First-principles data

* double perovskite strontium aluminum tantalate, under biaxial strain of +1.5% in the (110) plane, other dimensions fixed: r2SCAN0 theoretical energy gap 6.12 eV
* tetragonal CdBeSe<sub>2</sub> (I-42d): DFT (LDA) directionally averaged hole effective mass (harmonic mean) 0.351 m₀
* monoclinic V<sub>6</sub>Ti<sub>2</sub>Zr (C2/m): DFT-PBEsol shortest Ti–neighbor distance in the first coordination shell 2.553 angstrom, longest Ti bond length in the first coordination shell 3.041 angstrom
* tetragonal Zr<sub>2</sub>SrCaO<sub>6</sub> (I-42m), at p = 4 GPa: DD-r2SCANH theoretical energy gap 6.23 eV
* tetragonal CuSr (I4/mmm): LAK (remark: doubtful: it includes the strain energy of another functional's geometry) energy difference ΔE with respect to the P63/mmc phase 85.61 meV atom⁻¹
* trigonal ordered Sn<sub>0.25</sub>Si<sub>0.75</sub>C<sub>2</sub> (P3m1): PET-MAD-S 1.6 (machine-learned potential) single-crystal elastic constant C11 488.8 GPa, single-crystal elastic constant C12 126.5 GPa, single-crystal elastic constant C13 10.79 GPa, single-crystal elastic constant C33 254.7 GPa, single-crystal elastic constant C44 -27.86 GPa
* Ga4PBi3 (P-43m), on the lattice of Ga4AsBi3: DFT-PBEsol optical reflectance for 589 nm light 42.65 %, refractive index n (λ = 589 nm) 3.793, k (589 nm) 1.866, refractive index n (λ = 193 nm) 0.783, k (193 nm) 2.080
* orthorhombic SnCu<sub>2</sub>Sr<sub>2</sub>Ge<sub>3</sub> (Amm2): PET-OMAD-S (machine-learned potential) average volume per atom 21.3 Å3/atom
* cubic iron (Fm-3m): rMS-RPBEl density of states within about 0.2 eV of the Fermi energy 1.032 states/eV per atom, Fermi velocity averaged over the Fermi surface 3.476 10⁵ m/s, spin polarisation in the vicinity of the Fermi level -71.30 %
* cubic GaIn<sub>4</sub>CuO<sub>8</sub> (F-43m): DFT-r2SCAN average volume per atom 12.8 Å3/atom
* tetragonal Ni<sub>4</sub>PtFeMn<sub>4</sub> (P4mm), ε<sub>biax</sub> = +1.6% in the (001) plane: PET-OMat-S (machine-learned potential) (remark: doubtful: it relaxed to a cell whose proportions differ from the given one's by over 8%) average volume per atom 12.7 Å3/atom
* VMoP2 (P-3m1): DFT-PBEsol average volume per atom 13.5 Å3/atom
* BaMnP (P4/nmm): MS2 density of states within about 0.2 eV of the Fermi energy 0.483 states/eV per atom, spin polarisation in the vicinity of the Fermi level -7.63 %, maximum atom-resolved spin moment 1.728 Bohr magnetons
* tetragonal TiIn<sub>2</sub>FCl<sub>4</sub> (P4/mmm): SevenNet-l3i5 (machine-learned potential) (remark: without LO-TO splitting) highest optical phonon frequency at Γ 396 cm⁻¹
* hexagonal Co<sub>3</sub>Nb<sub>3</sub>Ge<sub>2</sub>Si (P-62m): mBEEF magnetic moment per atom 0.22 μ_B/atom
* antiferrodistortive strontium titanium oxide, ε<sub>biax</sub> = -0.75% in the (110) plane: DFT-PBEsol average volume per atom 11.7 Å3/atom; vs measured: unstrained SrTiO3 (I4/mcm): volume = 11.84 Å³/atom (diffraction)
* triclinic InAlFe<sub>3</sub>Si<sub>3</sub> (P-1), ε<sub>biax</sub> = -2% in the (001) plane: DFT-r2SCAN average in-plane stress (σ<sub>xx</sub> + σ<sub>yy</sub>)/2 (tensile > 0) -7.706 GPa
* β-Pt<sub>3</sub>Nb, ε<sub>biax</sub> = -2.4% in the (010) plane: DFT-r2SCAN unit-cell edge length a 4.780 angstrom, b-axis length 5.701 angstrom, cell parameter along the c axis 9.123 angstrom, density 18.43 g cm⁻³, mean nearest-neighbour (NN) spacing 2.716 angstrom, shortest Pt–neighbor distance in the first coordination shell 2.684 angstrom; vs measured: Pt3Nb (P21/m): b = 5.537 Å (on the paper's own axes)
* rhombohedral SnIn<sub>2</sub>PbO<sub>6</sub> (R-3), at p = 6 GPa: DFT (LDA) CBM effective mass 0.28 m₀
* zinc metagermanate ilmenite, sheared by +4.5% between the [1-100] and [0001] axes: DFT (LDA) CBM effective mass 0.24 m₀
* tetragonal P<sub>2</sub>O<sub>2</sub>Se (I4/mmm): PBEsol+D3(BJ) density of states within about 0.2 eV of the Fermi energy 0.133 states/eV per atom
* Pb2ZrSnO6 (P4/mmm): DFT-HSE06 energy at which optical absorption first reaches 10 per micrometre 4.462 eV, optical reflectance for 589 nm light 16.97 %, refractive index n (λ = 589 nm) 2.401, k (589 nm) 0.000, refractive index n (λ = 193 nm) 2.530, k (193 nm) 1.262
* LaMoN3 (Ama2), on the lattice of YMoN3: DFT-r2SCAN theoretical E<sub>g</sub> (direct) 1.580 eV
* Ba2PtCuAl4 (Amm2): DFT-PBEsol average volume per atom 23.2 Å3/atom
* SrAl2O4 (P21), -1.5% biaxial strain in the (010) plane, other dimensions held: DFT-PBEsol median optical transition energy E<sub>med</sub> 10.73 eV, strain energy per atom 4.204 meV atom⁻¹, average in-plane stress (σ<sub>xx</sub> + σ<sub>yy</sub>)/2 (tensile > 0) -3.052 GPa
* tetragonal Cu<sub>4</sub>Cd<sub>3</sub>Rh (I4/mmm): MACE-MPA-0 (machine-learned potential) formation energy from the elements 0.03 eV atom⁻¹
* orthorhombic NbTe<sub>3</sub> (Cmcm): DFT-HSE06 theoretical energy gap 0.00 eV
* orthorhombic GaCd<sub>3</sub>Sr<sub>4</sub> (Pmm2): DFT-PBEsol lowest zone-centre optic mode frequency (negative when imaginary) 33.31 cm⁻¹
* cubic Co<sub>4</sub>NbSc (F-43m): DFT-r2SCAN density of states within about 0.2 eV of the Fermi energy 1.238 states/eV per atom
* tetragonal Al<sub>5</sub>Ni<sub>2</sub>Ta (I4/mmm), at p = 6 GPa: PET-OMAD-S (machine-learned potential) single-crystal elastic constant C44 118.8 GPa, Voigt-Reuss-Hill Poisson ratio ν<sub>VRH</sub> 0.296, longitudinal sound speed in the polycrystalline material 6.264 km/s, isotropic aggregate V<sub>S</sub> 3.374 km/s, θ<sub>D</sub> from elastic constants 475.2 K
* Mg2ZrTiO6 (P4/mmm): DFT-PBEsol theoretical energy gap 0.66 eV
* monoclinic Rb<sub>3</sub>SiTe<sub>3</sub> (C2/m), using the K<sub>3</sub>SiTe<sub>3</sub> cell parameters: DFT-HSE06 theoretical E<sub>g</sub> (direct) 2.950 eV